First-principles data

Calculations on S substituting for Se (site 8 of 8) in In5Ga3Se8 [Pm] (1 in 16) with r2SCAN+D3(BJ) yield an a-axis length of 6.775 Å, a b-axis length of 3.905 Å, a c-axis lattice parameter of 16.59 Å, an average distance from the dopant site to its 3 nearest neighbors of 2.520 Å and a ΔV/V (per-atom volumes) of -0.680 %. With PBEsol, we obtain for a Cd atom occupying a Sn lattice site (site 5 of 5) in Y$_2$Rh$_3$Sn$_5$ [P2$_1$] (1 in 20) a N(E) within ~0.4 eV of E$_F$ of 0.455 states/eV per atom. Calculations on the (11$\bar{2}$0) HgSnS surface [P3m1] (5.9 Å film) with HSE12 yield an electron affinity (EA) of 3.21 eV. Calculations on Yb$_3$AuIn$_3$Ge$_2$ [P$\bar{6}$2m] with r2SCAN yield an a-axis length of 7.343 Å, a c-axis lattice parameter of 4.395 Å, a calculated density of 9.756 g/cm3, a mean nearest-neighbour distance of 2.898 Å and a minimum distance between any two atoms of 2.806 Å. When it is measured, a = 7.315, c = 4.421 Å (293 K, diffraction). Calculations on a neutral Sc-on-Ga antisite defect (site 2 of 2) in Sc$_3$Ga$_3$Al$_2$N$_8$ [P$\bar{4}$] (32-atom cell, from the pure elements) with AM05 (remark: doubtful: it includes the strain energy of another functional's geometry) yield a defect formation energy of -1.85 eV. Calculations on Sn$_2$Ge$_3$STe$_4$ [Cm] with PBEsol yield an onset of the high-absorption region (α ≥ 10/μm) of 0.763 eV, a reflectance R at λ = 589 nm of 74.56 %, a refractive index n (λ = 589 nm) of 3.643, an optical constant k at λ = 589 nm of 5.976, a refractive index n (λ = 193 nm) of 1.002 and an optical constant k at λ = 193 nm of 2.031. With r2SCAN, we obtain for a neutral Sr monovacancy in Sr$_2$Pd$_4$CuSi$_3$ [P$\bar{4}$m2] (30-atom cell) a N(E) within ~0.4 eV of E$_F$ of 0.476 states/eV per atom. With PET-MAD-S 1.6 (machine-learned potential), we obtain for a neutral Si vacancy in Nb4AuSiC2 [P-6m2] (32-atom cell, from the pure elements) a defect formation energy of 1.65 eV. Calculations on a neutral Zn-on-Cd antisite defect in ordered Cd$_{0.5}$Zn$_{0.5}$Te [P3m1] (36-atom cell, from the pure elements) with PBEsol yield a defect formation energy of -0.08 eV. Calculations on a (10-10) film of Ti$_2$Sn (about 8 Å thick, with Pb for the outermost Sn) with r2SCAN yield a workfunction of 4.22 eV. Calculations on the (010) surface of SrWGaO5 [C2/c] (9.1 Å film) with r2SCAN yield a surface energy σ of 0.62 J/m2. With MACE-MPA-0 (machine-learned potential), we obtain for PbSiO$_3$ [Pm$\bar{3}$m] an atomic volume of 10.7 Å^3/atom. Measurements on PbSiO3 (P2/c) find a volume of 14.79 Å³/atom (diffraction). With r2SCAN, we obtain for a Sn atom occupying a Si lattice site (next to 1 Mo, 5 Pt and 2 Si) in MoPt$_2$Si$_3$ [Pmc2$_1$] (1 in 12) an a-axis length of 3.512 Å, a b-axis length of 9.299 Å, a c-axis lattice parameter of 5.540 Å, an average distance from the dopant site to its 8 nearest neighbors of 2.722 Å and a ΔV/V (per-atom volumes) of 2.474 %. With HSE06, we obtain for a vanadium atom occupying a W lattice site in α-WO$_3$ [P4/nmm] (1 in 8) (remark: doubtful) a total magnetic moment per cell of 0.500 μ_B and a maximum site-projected spin moment of 0.098 μ_B. With r2SCAN, we obtain for an As atom occupying a Ge lattice site (site 2 of 2) in Si$_2$CGe [Cmm2] (25% As) an a-axis length of 7.014 Å, a b-axis length of 14.06 Å, a c-axis lattice parameter of 4.854 Å, an average distance from the dopant site to its 4 nearest neighbors of 2.353 Å and a ΔV/V (per-atom volumes) of -0.599 %. Calculations on the (101) Rh$_3$Si surface [I4/mcm] (4.3 Å film) with PBEsol yield a workfunction of 5.03 eV. With PBEsol, we obtain for a (110) film of TiTaMnIr (about 9 Å thick, with Pt for the outermost Ir) a workfunction of 4.52 eV. With r2SCAN+SOC, we obtain for the (100) surface of TiAu4 [I4/m] (6.5 Å film) a workfunction of 5.07 eV. Calculations on FeCo$_4$Ga$_5$ [P4/mmm] with PBEsol yield an atomic volume of 11.5 Å^3/atom. Calculations on BaCuSO [Pmmm] with WC (remark: doubtful: it includes the strain energy of another functional's geometry) yield a ΔH$_{mix}$ relative to BaCuO$_2$ (P4/mmm) and BaCuS$_2$ (P4/mmm) of 204.0 meV atom⁻¹. With HSE06, we obtain for the (110) Zr$_2$Ti$_2$CrN$_5$ surface [I4mm] (8.7 Å film) (remark: not the ground state) a N(E) within ~0.2 eV of E$_F$ of 0.198 states/eV per atom, a spin polarisation near the Fermi level of -31.93 % and a maximum site-projected spin moment of 3.134 μ_B. With r2SCAN+rVV10, we obtain for Sc2Mn2Ga2C [C2/m] a theoretical band-gap energy of 0.00 eV. With r2SCAN, we obtain for a neutral Ga-on-Sb antisite defect in In$_2$GaAsSb$_2$ [I$\bar{4}$m2] (30-atom cell, from the pure elements) a defect formation energy of 1.38 eV. With HISS, we obtain for V$_3$B$_4$ [C2/m] a theoretical band-gap energy of 0.00 eV. With HSE06, we obtain for the (11$\bar{2}$0) Na$_2$SrO$_2$ surface [P$\bar{3}$m1] (7.5 Å film) a theoretical band-gap energy of 2.99 eV. With LDA, we obtain for neutral interstitial Cu in Ga$_6$As$_5$Sb [Pm] (48-atom cell, from the pure elements) (remark: doubtful: it includes the strain energy of another functional's geometry) a defect formation energy of 1.82 eV. With AM05, we obtain for a neutral Te vacancy (site 3 of 3) in Ag2AlTe3 [Cc] (36-atom cell) a N(E) within ~0.4 eV of E$_F$ of 0.426 states/eV per atom. With HSE06, we obtain for the (010) GaAlBAs$_3$ surface [Cm] (5.6 Å film) a mean nearest-neighbour distance of 2.197 Å, an extent of the slab's atomic coordinates along the surface normal of 4.295 Å and a minimum distance between any two atoms of 2.027 Å. Calculations on the (110) ScVFe$_2$ surface [P4/mmm] (6.2 Å film) with PBEsol (remark: doubtful) yield a total magnetic moment per atom of 0.26 μB/atom. Calculations on the (100) Sr$_2$Ga$_3$ surface [Fdd2] (10.4 Å film) with PBEsol yield a N(E) within ~0.2 eV of E$_F$ of 0.557 states/eV per atom. Calculations on a neutral H vacancy in Cs2PdH2 [I4/mmm] (25-atom cell, from the pure elements) with PBEsol yield a defect formation energy of 1.51 eV. Calculations on CsK$_2$InF$_4$ [Cm] with PET-MAD-S 1.6+D3(BJ) (machine-learned potential) yield an arithmetic mean of the Voigt and Reuss shear moduli of 8.12 GPa, a polycrystalline Young's modulus (Hill) of 21.60 GPa, a maximum phonon frequency at Γ (simulation cell) of 298.4 cm^-1, a ΔH$_{mix}$ relative to Cs$_3$InF$_4$ (R3m) and K$_3$InF$_4$ (R3m) of 36.31 meV atom⁻¹, a ν$_H$ of 0.330 and a longitudinal acoustic velocity (polycrystalline average) of 2.908 km/s.